Computed values

According to MVS, Co6BSn2 (P-62m) has a near-Fermi-level density of states (DOS, window half-width ≈ 0.2 eV) of 1.157 states/eV per atom, an electron spin polarization in an energy window around E_F of -82.24 % and a max. atomic spin moment m_s of 1.475 Bohr magnetons. At the r²SCAN level, brannerite-type zinc metavanadate (C2/m, monoclinic) (+1.5% (010) biaxial strain) shows a computed minimum vertical band gap of 2.575 eV. Experiment gives unstrained ZnV2O6 (C2/m) a smallest direct gap of 2.6 eV (powder, diffuse reflectance). According to GGA-PBEsol, BiAlPAs (Cm) has a formation energy of -0.05 eV/atom. According to LAK, YSc₃O₆ (R3̄, rhombohedral) has a computed minimum vertical band gap of 4.780 eV. At the GGA-PBEsol level, Mo₂Cr₂C₃ (C2/m, monoclinic) (+0.75% [010] uniaxial strain) shows a near-Fermi-level density of states (DOS, window half-width ≈ 0.2 eV) of 0.660 states/eV per atom, a total energy per atom referenced to zero strain of 0.639 meV per atom and a uniaxial normal stress (compression negative) of 2.591 GPa. At the mTASK level, SrCa₃Po₄ (Pm3̄m, cubic) shows an onset of the high-absorption region (α ≥ 10/μm) of 4.128 eV, a R at 589 nm of 15.46 %, an index of refraction n for 589 nm light of 2.296, an absorption index k at 589 nm of 0.000, an index of refraction n for 193 nm light of 1.869 and an absorption index k at 193 nm of 1.547. At the GGA-PBEsol level, Ba₂SrRu₃O₉ (R3̄m, rhombohedral) (under 1.5 GPa) shows a volume of 13.0 Å^3/atom. At the r²SCAN level, Hf₂Zr₃N₄ (P3̄m1, trigonal) (under 12 GPa) shows a ΔV/V_0 of -4.652 %. At the r2SCANh level, BeSiSb₂ (Fdd2, orthorhombic) shows a computed band gap E_g of 1.04 eV. According to HSE06, Ga₂GeO₅ (Cmcm, orthorhombic) has a computed minimum vertical band gap of 4.702 eV and a median optical transition energy of 12.15 eV. According to GGA-PBEsol, Cu₂Tl₂SiGeSe₈ (C2, monoclinic) has a computed minimum vertical band gap of 0.320 eV. According to WC, VAu (P2₁/m, monoclinic) (remark: doubtful) has a near-Fermi-level density of states (DOS, window half-width ≈ 0.2 eV) of 0.810 states/eV per atom and a mean Fermi velocity ⟨v_F⟩ of 3.107 10⁵ m/s.